Compound & Symmetry & Case & lab value & Functional & Remark & Result \\
\hline
SnGe$_2$Se$_3$ & P3m1 & - & - & SevenNet-l3i5 (machine-learned potential) & without LO-TO splitting & maximum zone-center phonon frequency (no LO-TO splitting) 198 cm-1 \\
Mo$_3$HfN$_4$ & P4/mmm & - & - & GGA-PBE & - & DOS(E$_F$) 0.664 states/eV per atom \\
Cr$_4$AlAuS$_8$ & F$\bar{4}$3m & magnetic moments reversed on every other (001) plane & - & GGA-PBE & - & mean atomic volume 18 Å^3/atom \\
ordered Sn$_{0.25}$Ge$_{0.75}$Te & C2/m & under uniaxial strain of -3.6% in the [100] direction & - & GGA-PBEsol & - & energy relative to the unstrained structure 7.012 meV per atom; axial stress under uniaxial loading (tensile positive) -2.175 GPa \\
LiCoPO4 & R-3 & - & LiCoPO4 (Pnma): ordered moment = 3.54 μB (for Co, at a low temperature, by neutron diffraction, on a single crystal) & HSE & - & largest on-site spin moment 2.700 μ_B \\
CdZnHg2Te4 & P-42m & +3% uniaxial strain along [001], other dimensions held & - & DFT-LDA & - & energy relative to the unstrained structure 5.217 meV per atom; axial stress under uniaxial loading (tensile positive) 1.770 GPa \\
ordered BaZr$_{0.5}$Ti$_{0.5}$O$_3$ & P4/mmm & under 8 GPa & - & PBE+U & - & mean atomic volume 14 Å^3/atom \\
NiYC$_2$ & Amm2 & (001) in-plane biaxial strain of -3% & - & DFT-LDA & - & mean atomic volume 11 Å^3/atom \\
aluminum monosulfide (AlS) & - & free-standing 2D crystal & - & r²SCAN & - & conduction band minimum below the vacuum level 3.4 eV \\
VYSe$_2$Te$_2$ & P$\bar{6}$m2 & - & - & optB88-vdW & - & D(E) averaged from about 0.4 eV below to about 0.4 eV above E$_F$ 0.735 states/eV per atom; largest on-site spin moment 1.536 μ_B \\
ordered Ge$_{0.5}$Si$_{0.5}$O$_2$ & I4$_1$md & - & - & r²SCAN & - & computed E$_{gap}$ 3.8 eV \\
Cr2TaNbO8 & Imm2 & - & - & HSE & - & largest on-site spin moment 2.879 μ_B \\